First-principles data

We ran PBE+D3(BJ) on tetragonal Be$_{2}$CLi$_{2}$S (P4mm, No. 99) and found that its bulk modulus is 91 GPa.

We ran DFT-PBEsol on Ru3Al (Fm-3m) (at 12 GPa) and found that its lattice constant a is 5.928 Å, its density is 10.53 g/cm³, its mean distance to the nearest neighbour is 2.567 Å and its mean distance from the Ru site to its 8 nearest neighbours is 2.567 Å.

We ran LAK on tetragonal As$_{2}$Pd$_{2}$Sr (I4/mmm, No. 139) and found that its volume is 20.8 Å³ per atom.

We ran DFT-PBEsol on cubic FeSiZn$_{2}$ (Fm$\bar{3}$m, No. 225) (P = 12 GPa) (remark: doubtful) and found that its mean Fermi velocity is 3.164 10⁵ m/s.

We ran HSEsol on monoclinic AlAs$_{5}$Ga$_{3}$In (C2, No. 5) (C2 chemical order, 50% hetero-pairs) and found that its calculated band gap is 1.24 eV.

When a freestanding sheet of S$_{4}$TaW (+1.5% in-plane uniaxial strain perpendicular to the shortest lattice vector) is calculated with DFT-r2SCAN, the density of states within about 0.2 eV of the Fermi level is 0.349 states/eV per atom, the energy relative to the unstrained cell is 2.776 meV/atom and the uniaxial stress, positive in tension is 1.930 N/m.

When trigonal AlGa$_{2}$N$_{4}$Sc (P3m1, No. 156) is calculated with WC, the volume is 12.1 Å³ per atom.

We ran DFT-PBEsol on La2O3 (P6/mmm) (+2% biaxial strain in the (0001) plane) and found that its energy relative to the unstrained cell is 8.910 meV/atom and its mean in-plane stress, positive in tension is 3.303 GPa.

We ran PBE+U on orthorhombic CrNaO$_{8}$Tm$_{4}$ (Cmmm, No. 65) and found that its lattice constant a is 5.445 Å, its lattice constant b is 11.56 Å and its lattice constant c is 5.470 Å.

When trigonal Cd$_{4}$S$_{3}$Se (P3m1, No. 156) is calculated with HSE06@PBE, the calculated smallest direct gap is 1.638 eV.

When ScP (P63/mmc) is calculated with DFT-r2SCAN (remark: doubtful: it includes the strain energy of another functional's geometry), the energy of formation is -1.49 eV per atom. Experiment gives ScP (Fm-3m) a formation enthalpy of -343 kJ/mol (298 K, Knudsen effusion at 1767-2209 K).

When monoclinic HfPtS$_{4}$ (P2/m, No. 10) (under uniaxial strain of -1.5% in the [001] direction) is calculated with PBE+D3(BJ), the lattice constant a is 5.660 Å, the lattice constant b is 3.598 Å, the lattice constant c is 5.774 Å, the density is 7.095 g/cm³, the mean distance to the nearest neighbour is 2.440 Å and the shortest distance from Pt to its first shell of neighbours is 2.416 Å.